3R-MoTe2 in R3m was studied in r²SCAN+rVV10, where its minimum optical phonon frequency ω_min at the Γ point (imaginary modes negative) equals 120.3 cm-1, its average κL at 300 K equals 18.07 W/mK, its κph(300 K) perpendicular to the c axis equals 26.02 W/mK and its lattice thermal conductivity (κxx + κyy + κzz)/3 at 300 K with one isotope per element equals 19.26 W/mK. As measured, MoTe2 (P63/mmc) has a thermal conductivity of 19 W/(m K) (single crystal, in the basal plane, 300 K, beam-offset TDTR).
ZrTiHf2O8 in C222 was studied in r²SCAN+D3(BJ)-ATM, where its E_f equals -3.6 eV atom⁻¹.
chalcostibite copper antimony disulfide was studied in BEEF-vdW, where its calculated direct band gap equals 0.885 eV. In the lab, it shows a smallest direct gap of 1.41 eV (orthorhombic chalcostibite, powder, UV-VIS-NIR diffuse reflectance).
ordered ZrIn0.5Al0.5 in P4/mmm was studied in DFT-HSE06, where its average volume per atom equals 20 Å^3/atom.